Task: estimate the G₀W₀@PBE result for orthorhombic ZnSiN2 in Pna21 (on the r2SCAN structure).
Answer: calculated band gap E_g 4.98 eV

Q: What does vdW-DF-cx give for rock salt CoO (remark: the mean of the levels into which its lower symmetry splits it)?
A: The TO phonon frequency at Γ is 369 cm^-1.
In the lab, it shows a zone-centre TO phonon of 349 cm⁻¹ (infrared).

Q: What does RPBE give for L12 Fe3Pt in #221?
A: The heat of formation is -0.10 eV atom⁻¹.

Q: What does PBE+D3 give for Tb3Fe5O12 in Ia-3d?
A: The heat of formation is -2.21 eV atom⁻¹.

Task: estimate the DFT (PBEsol) result for InSb2Se4Br in C2/m.
Answer: calculated E_g (direct) 1.02 eV
As measured, InSb2Se4Br (C2/m) has a band gap of 1.35 eV (UV-vis diffuse reflectance).

Task: estimate the evGW0 result for c-Zr3N4 (with r2SCAN cell and atomic positions).
Answer: calculated band gap E_g 1.50 eV
As measured, Zr3N4 (I-43d) has a band gap of 1.6 eV (cubic (c-Zr3N4)).

Q: What does MS2 give for NaYTe4O10 in P42/nbc?
A: The V/N is 16.9 A^3/atom.
As measured, it has a volume of 16.82 Å³/atom (298 K, diffraction).

Task: estimate the DFT-LDA result for C15 ZrMo2 in #227.
Answer: heat of formation -0.12 eV atom⁻¹
Measurements on it find a formation enthalpy of -17.4 kJ/mol (powder, high-temperature direct synthesis calorimetry).

Q: What does r²SCAN+D4 give for KV2O4(IO3)3 in #46?
A: The a-axis length is 13.774 angstrom, the b lattice parameter is 10.168 angstrom and the c-axis lattice parameter is 8.003 angstrom.
As measured, it has a = 14.136, b = 10.201, c = 8.064 Å (293 K, diffraction, on the paper's own axes).

Task: estimate the PET-OMat (a learned potential that was trained on PBE), at its own relaxed structure and not DFT's result for D8₈ Mn5Si3.
Answer: V/N 11.7 A^3/atom
In experiments on it, the volume is 12.44 Å³/atom (diffraction).

Task: estimate the r²SCAN+rVV10 result for rock salt KF (remark: without LO-TO splitting).
Answer: maximum zone-center phonon frequency (no LO-TO splitting) 204 cm^-1
Measurements on KF (Fm-3m) find a highest zone-centre phonon of 185.8 cm⁻¹.

Q: What does r²SCAN-L give for β-Na2S2 in P63/mmc?
A: The V/N is 21.6 A^3/atom.
In the lab, Na2S2 (R-3m) shows a volume of 26.23 Å³/atom (diffraction).

Q: What does r2SCAN meta-GGA give for Sb2O3 in Fd-3m?
A: The a-axis length is 11.296 angstrom.
In experiments on it, a = 11.152 Å (senarmontite, cubic, 299 K).

Q: What does PBE0 give for Bi2CdS4 in C2/m?
A: The a-axis length is 13.193 angstrom, the b lattice parameter is 3.983 angstrom, the c-axis lattice parameter is 15.059 angstrom and the beta is 115.31 deg.
In experiments on it, a = 13.12, b = 3.986, c = 14.623 Å (single crystal, 296.2 K, single-crystal X-ray diffraction, on the paper's own axes).

Task: estimate the SCAN result for MnPS3 in #12.
Answer: heat of formation -0.64 eV atom⁻¹

Task: estimate the optB88-vdW result for MnGeAs2 in I-42d.
Answer: heat of formation 0.01 eV atom⁻¹

Q: What does HSEsol give for TbMnO3 in #62 (remark: 4f levels left out)?
A: The calculated band gap E_g is 2.80 eV.
Measurements on it find a smallest direct gap of 1.7 eV (single crystal, 295 K, ellipsometry).

Task: estimate the SCAN result for K2CuNbS4 in Fddd.
Answer: a-axis length 5.516 angstrom, b lattice parameter 13.118 angstrom and c-axis lattice parameter 23.123 angstrom
Experimentally, it has a = 5.585, b = 13.132, c = 23.126 Å (diffraction, on the paper's own axes).

Q: What does r2SCAN meta-GGA give for TlPbI3 in #63?
A: The cohesive energy E_coh is 2.50 eV atom⁻¹.

Q: What does PBE+D3 give for L12 ScRh3?
A: The V/N is 14.6 A^3/atom.
In the lab, it shows a volume of 14.81 Å³/atom (diffraction).

Task: estimate the r²SCAN0 result for huntite-type GdFe3(BO3)4.
Answer: V/N 9.9 A^3/atom
Experimentally, it has a volume of 9.87 Å³/atom (297 K, diffraction).

Task: estimate the optB86b-vdW result for strontianite (SrCO3).
Answer: bulk modulus K 64 GPa
Experimentally, SrCO3 (Pnma) has a bulk modulus of 64 GPa (Brillouin scattering).

Task: estimate the B3LYP result for BiCdO2Cl in #11 (geometry optimized at the r²SCAN+rVV10 level) (remark: it relaxed far from the starting structure).
Answer: calculated band gap E_g 4.56 eV

Q: What does DFT (PBEsol) give for layered LiCoO2 in #166?
A: The heat of formation is -1.55 eV atom⁻¹.
When it is measured, the formation enthalpy is -678.1 kJ/mol (powder, 298 K, high-temperature oxide melt drop solution calorimetry).